First-principles data

compound & symmetry & case & measured & method & remark & result \\
\hline
elpasolite Cs2NaScF6 & Fm-3m & - & - & HSE & - & theoretical bandgap energy 9.44 eV \\
KCdCrO3 & P3m1 & - & - & HSE & - & theoretical minimum direct energy gap 3.22 eV \\
trigonal lanthanum diiodide & P$\bar{3}$m1 & - & LaI2 (I4/mmm): volume = 35.81 Å³/atom (diffraction) & vdW-DF-cx & - & V/N 38.2 Å^3/atom \\
tetragonal NaRbTe & P4/nmm & - & - & HSE & - & theoretical bandgap energy 2.82 eV \\
ilmenite-type NaNbO3 & R-3 & - & - & r²SCAN & - & shear modulus G 43.6 GPa; modulus of elasticity in tension 112 GPa \\
monoclinic Ti$_2$LuSe$_4$ & C2/m & - & - & r²SCAN & - & density 6.19 g/cm3; formation energy with respect to competing phases 47 meV per atom; atomization energy per atom 4.97 eV per atom; DOS at E$_F$ 0.25 per eV per atom \\
LiI & Fm-3m & - & - & HSE & - & net magnetization 0.00 μB per atom \\
rhombohedral Li$_{11}$Rb$_2$Se$_6$ & R3m & - & - & r²SCAN & - & ΔE$_f$ -1.28 eV per atom \\
tetragonal NaCsSe & P4/nmm & - & - & r²SCAN & - & bulk modulus 20 GPa \\
tetragonal Co$_2$BaS$_2$ & I4/mmm & - & - & r²SCAN & the magnetic order is undecided & maximum local moment m$_{max}$ 1.90 Bohr magnetons; magnetization 0.51 T; spin polarization ratio at the Fermi energy (absolute value) 96 %; ferromagnetic stabilization energy relative to the lowest competing magnetic order 4 meV per magnetic atom \\
tetragonal Ni$_2$NaS$_2$ & I4/mmm & - & - & r²SCAN & - & ΔE$_f$ -0.65 eV per atom \\
C40 niobium disilicide & - & - & band gap = 0 eV (a metal, no gap) & r²SCAN & - & theoretical bandgap energy 0.00 eV \\
tetragonal NbSrLiS$_4$ & I$\bar{4}$ & - & - & GGA-PBE & - & density 2.96 g/cm3; formation energy with respect to competing phases 57 meV per atom; atomization energy per atom 4.55 eV per atom \\
orthorhombic K$_2$SiP$_2$ & Ibam & - & - & HSE & - & theoretical minimum direct energy gap 2.54 eV \\
orthorhombic Be$_2$MgH$_6$ & Ibam & compare: mixture & - & GGA-PBEsol & - & electronic band gap from the PBE functional revised for solids (PBEsol) 4.56 eV \\
hexagonal Re$_2$Mo$_2$C$_3$ & P6$_3$/mmc & - & - & GGA-PBE & - & ΔE$_f$ -0.09 eV per atom \\
monoclinic palladium pyrophosphate & C2/m & - & - & GGA-PBEsol & - & density 3.88 g/cm3 \\
rhombohedral Ti$_2$Br & R$\bar{3}$m & - & - & HSE06+D3 & - & ΔE$_f$ -0.28 eV per atom \\
weberite-type La3TaO7 & Cmcm & - & - & r2SCANh & - & ΔE$_f$ -3.67 eV per atom \\
CsRbTc2Cl6 & Fm-3m & - & - & r²SCAN & - & net magnetization 0.00 μB per atom \\
orthorhombic Cs$_4$I$_3$Cl & Pmmm & - & - & r2SCAN+rVV10 & - & net magnetization 0.00 μB per atom \\
tetragonal Rh$_4$CaP$_3$ & P4/mmm & - & - & r²SCAN & - & net magnetization 0.00 μB per atom \\
orthorhombic Sr$_2$B$_3$H$_{12}$Br & Cmcm & - & - & r²SCAN & - & net magnetization 0.00 μB per atom \\
cubic La$_2$BaO$_4$ & Fd$\bar{3}$m & - & - & HSE & - & net magnetization 0.00 μB per atom \\